Formula & Symmetry & Theory & Remark & Result & measured \\
\hline
SnGaRu2 & No. 123 & DFT (r2SCAN) & - & Ru-4d N(EF) per eV per Ru atom 0.53; Ga-4s N(EF) per eV per Ga atom 0.038; Ga-4p N(EF) per eV per Ga atom 0.091; Sn-5s N(EF) per eV per Sn atom 0.030; Sn-5p N(EF) per eV per Sn atom 0.10 & - \\
Ba2RbSbO5 & No. 71 & DFT (r2SCAN) & - & absolute value of the nuclear quadrupole coupling constant of barium 57.4 MHz; highest ν_NQR(Ba) 32.2 MHz; principal EFG component Vzz at the Sb site 17.5 ×10²¹ V/m²; ηQ(Sb) 0.29; absolute value of the nuclear quadrupole coupling constant of antimony 229 MHz; highest ν_NQR(Sb) 67.7 MHz & - \\
Ga3Au3Ca & No. 11 & DFT (r2SCAN) & - & interband ε2 at 0.5 eV 136; interband ε2 at 0.75 eV 87; interband ε2 at 1 eV 62; interband ε2 at 1.25 eV 44; interband ε2 at 1.5 eV 30; interband ε2 at 2 eV 16 & - \\
AuPd2Fe2 & No. 12 & DFT (r2SCAN) & - & Fe spin moment magnitude (with SOC) 3.28 μB; Pd spin moment magnitude (with SOC) 0.30 μB; net spin moment with SOC 7.04 μB per formula unit & - \\
Al6Zr5Sc & No. 71 & DFT (r2SCAN) & - & stiffness matrix element C11 167 GPa; stiffness matrix element C12 78.5 GPa; stiffness matrix element C13 70.4 GPa; stiffness matrix element C22 145 GPa; stiffness matrix element C23 79.7 GPa; stiffness matrix element C33 167 GPa & - \\
TiCr2Li3S6 & No. 12 & r²SCAN shifted to the HSE06 gap & - & calculated absorption edge offset above Eg 0.22 eV; threshold energy for direct absorption of 10 per micrometer 1.98 eV; direct absorption coefficient at 589 nm 13 per μm; ideal solar cell efficiency for a 0.5 μm thick absorber with direct absorption only 22.3 % & - \\
GaPt6Ba2As & No. 166 & DFT (r2SCAN) & - & reflectance at 450 nm 50 %; reflectance at 550 nm 48 %; reflectance at 633 nm 49 %; reflectance at 650 nm 49 % & - \\
ZrNiPt2 & P4/mmm & DFT (r2SCAN) & - & absolute value of the nuclear quadrupole coupling constant of nickel 9.11 MHz; highest ν_NQR(Ni) 4.56 MHz & - \\
ScCuAuGa & F-43m & DFT (r2SCAN) & - & dNN(Au–Ga) 2.76 Å; dNN(Sc–Cu) 2.76 Å & - \\
InScLu & No. 194 & DFT (r2SCAN) & - & unscreened Drude plasma energy 3.03 eV; smallest principal value of unscreened ħω_p 2.75 eV; first (lowest) plasmon energy 13.32 eV; Q_LSP (−ε′/ε″) at 633 nm 0.19; solar absorptance of an opaque sample 46 %; visible light transmittance of a 10 nm film 31 % & - \\
BaCuScTe3 & Cmcm & r²SCAN+rVV10 & - & mean Bader charge on barium atoms 1.39 e; mean Bader charge on copper atoms 0.16 e; mean Bader charge on scandium atoms 1.70 e; mean Bader charge on tellurium atoms -1.09 e & - \\
InMnRbCl4 & No. 11 & r²SCAN+U+rVV10 & - & CBM effective mass 1.30 m_e & - \\
ZnAu4Mg2Ba & No. 166 & DFT (r2SCAN) & - & Fermi-level density of states 0.40 per eV per atom & - \\
Sr2Nb5O9 & P4/mmm & DFT (r2SCAN) & metallic, and in good metals electrons carry most of the heat & ratio of bulk to shear moduli (K/G) 1.81; speed of longitudinal sound waves 7.39 km/s; S-wave velocity VS 4.17 km/s; average speed of sound 4.64 km/s; Debye temperature θD 588 K; minimum lattice thermal conductivity κ_min 1.6 W/m-K & - \\
Y2Co12B7 & P-6 & DFT (r2SCAN) & - & dNN(Co–B) 1.97 Å; dNN(Y–B) 2.68 Å & - \\
hexagonal BN & - & GW (G0W0 from r²SCAN) & - & calculated direct band gap 6.79 eV; quasiparticle renormalization factor Z at the VBM 0.80; quasi-particle pole strength at the conduction band bottom 0.84 & BN (hexagonal (layered), P63/mmc): smallest direct gap = 6.42 eV (film, 300 K, photocurrent excitation spectroscopy) \\
AlCr4B6 MAB phase & - & DFT (r2SCAN) & - & B0 230 GPa & - \\
PdMgLiF6 & No. 102 & DFT (r2SCAN) & - & mean Li Bader volume 3.0 Å^3; mean Mg Bader volume 4.5 Å^3; mean Pd Bader volume 12.2 Å^3; mean F Bader volume 13.4 Å^3 & - \\
BiRhSr & No. 11 & r²SCAN+rVV10 & - & dNN(Rh–Bi) 2.69 Å; dNN(Sr–Rh) 2.98 Å & - \\
Y8NiCu2 & C2/m & DFT (r2SCAN) & - & mean Y Bader volume 21.9 Å^3; mean Ni Bader volume 38.4 Å^3; mean Cu Bader volume 35.1 Å^3 & - \\
Sc4GeSbTe2 & No. 10 & DFT (r2SCAN) & - & Te 5p PDOS per atom integrated over occupied states 4.7; DOS-weighted average of E − EF over occupied Te 5p states -4.00 eV & - \\
AlRh5Sc2B2 & No. 127 & DFT (r2SCAN) & - & principal EFG component Vzz at the Sc site -1.87 ×10²¹ V/m²; ηQ(Sc) 0.67; absolute value of the nuclear quadrupole coupling constant of scandium 9.93 MHz; highest ν_NQR(Sc) 2.03 MHz; principal EFG component Vzz at the Al site 1.36 ×10²¹ V/m²; ηQ(Al) 0.00 & - \\
In2Te2Se & No. 9 & r²SCAN+rVV10 shifted to the HSE06 gap & - & nb(589 nm) 3.31; principal refractive index at 589 nm (axis inclined 9° to c) 3.35; refractive index at 589 nm for light polarized almost perpendicular to the bc plane 3.38 & - \\
Pu3MgTl2O12 & No. 2 & r²SCAN+U & - & net magnetization 0.11 μB per atom & - \\